NbB (R-3m, No. 166)
functional: r2SCAN
volume per atom: 11.9 A^3/atom
measured: NbB (Cmcm): volume = 11.39 Å³/atom (diffraction)

Rb2As3 (Fmmm, No. 69)
functional: r2SCAN
volume per atom: 35.8 A^3/atom

CrB-type ScSi (Cmcm)
functional: r2SCAN
volume per atom: 18.1 A^3/atom

CaLaCr2O6 (Pmn21)
functional: r2SCAN+rVV10
volume per atom: 11.0 A^3/atom

CrVS3 (P-1, No. 2)
functional: r2SCAN
volume per atom: 17.3 A^3/atom

Cd2MnTe3 (Imm2, No. 44)
functional: r2SCAN+rVV10
volume per atom: 33.4 A^3/atom

Ni6SnTe2 (I-4m2, No. 119)
functional: r2SCAN
volume per atom: 15.9 A^3/atom

ScIn3Se6 (R3, No. 146)
functional: r2SCAN
volume per atom: 25.5 A^3/atom

LiCr2Mo3O12 (P-1)
functional: r2SCAN+U
volume per atom: 13.7 A^3/atom

Ca2LaRuO6 (Pc, No. 7)
functional: r2SCAN+rVV10
volume per atom: 13.1 A^3/atom

α-NbO2 (I41/a, No. 88)
functional: r2SCAN
volume per atom: 11.8 A^3/atom
measured: volume = 11.72 Å³/atom (diffraction)

As2S5 (P-1, No. 2)
functional: r2SCAN
volume per atom: 30.8 A^3/atom